[r2SCAN] NbSnBi (Fddd, orthorhombic): bulk modulus K = 101 GPa
[r2SCAN+rVV10] Na4HgP2 (R-3m, rhombohedral): bulk modulus K = 27 GPa
[r2SCAN] Ba3GeO5 (P4/ncc, tetragonal): bulk modulus K = 62 GPa
[r2SCAN] Sc3NiC4 (Immm, orthorhombic): bulk modulus K = 185 GPa
[r2SCAN] tetragonal lanthanum dicarbide (I4/mmm, tetragonal): bulk modulus K = 97 GPa; vs expt.: bulk modulus = 76.3 GPa (tetragonal CaC2-type, 300 K, synchrotron powder XRD in diamond anvil cell)
[r2SCAN] Ca2Os3B5 (C2, monoclinic): bulk modulus K = 162 GPa
[r2SCAN] TmWC2 (Pnma, orthorhombic): bulk modulus K = 225 GPa
[r2SCAN] Nb3Pt2N (P4132, cubic): bulk modulus K = 269 GPa
[r2SCAN+rVV10] Ce(HPO3)2 (P-3m1, trigonal): bulk modulus K = 36 GPa
[r2SCAN+rVV10] C6H12N2O5S (P-1): bulk modulus K = 22 GPa
[r2SCAN] Ti6RhSb2 (P-62m): bulk modulus K = 133 GPa
[r2SCAN] Sc3RhGa2 (P4/mmm): bulk modulus K = 101 GPa
[r2SCAN+U] BaFe2F8 (C2, monoclinic): bulk modulus K = 63 GPa
[r2SCAN] Y3Mg3CuAgAu (P-6, hexagonal): bulk modulus K = 67 GPa
[r2SCAN+U] Sc3TiO6 (P-1, triclinic): bulk modulus K = 185 GPa
[r2SCAN+rVV10] Ba2Au2AsP (P-6m2, hexagonal): bulk modulus K = 64 GPa
[r2SCAN+rVV10] TlEuS2 (R-3m): bulk modulus K = 45 GPa
[r2SCAN] Ta3Cr3N (Fd-3m, cubic): bulk modulus K = 257 GPa
[r2SCAN+rVV10] Zn2In2S5 (R3m, rhombohedral): bulk modulus K = 63 GPa
[r2SCAN] Fe4ZnGaC2 (P-6m2, hexagonal): bulk modulus K = 187 GPa
[r2SCAN] BaSr2 (Cmcm, orthorhombic): bulk modulus K = 11 GPa
[r2SCAN] Ca2AuGa2 (C2/m, monoclinic): bulk modulus K = 56 GPa
[r2SCAN] FeTi3S6 (R-3, rhombohedral): bulk modulus K = 67 GPa
[r2SCAN+rVV10] bismuth selenobromide (BiSeBr) (Pnma, orthorhombic): bulk modulus K = 22 GPa
[r2SCAN+rVV10] tin sesquiselenide (Sn2Se3) (R-3m, rhombohedral): bulk modulus K = 36 GPa
[r2SCAN] Ca2RhPd3Ga4 (P-4m2, tetragonal): bulk modulus K = 101 GPa
[r2SCAN+rVV10] O'-form phosphorus pentoxide: bulk modulus K = 49 GPa; vs expt.: P2O5 (amorphous): bulk modulus = 25.3 GPa
[r2SCAN] HfRhPdAu (Pmmm, orthorhombic): bulk modulus K = 206 GPa
[r2SCAN] CaB2TeO6 (R-3, rhombohedral): bulk modulus K = 117 GPa
[r2SCAN+rVV10] K6MnTe4 (P63mc, hexagonal): bulk modulus K = 17 GPa
[r2SCAN+rVV10] Y2GaTe (Cmcm): bulk modulus K = 69 GPa
[r2SCAN] ZrZnGaAl (Pmmm, orthorhombic): bulk modulus K = 113 GPa